Simulation summary

formula; space group; system; theory; result; experimental value
V5B2Si; I4/mcm; +1% uniaxial strain along [110]; PET-OMAD-S (machine-learned potential); mean atomic volume 11.0 Å3/atom; unstrained V5B2Si (I4/mcm): volume 11.38 Å³/atom (diffraction)
orthorhombic ordered CuTa0.5Nb0.5S3; Pmc21; -; GGA-PBE; computed bandgap energy 0.32 eV; -
monoclinic Pb3GeTeSe3; Cm; -; GGA-PBE; mean atomic volume 30.9 Å3/atom; -
monoclinic TiZr2N3; P2/m; -; PET-MAD-S 1.6 (machine-learned potential); bulk modulus B_0 225 GPa; -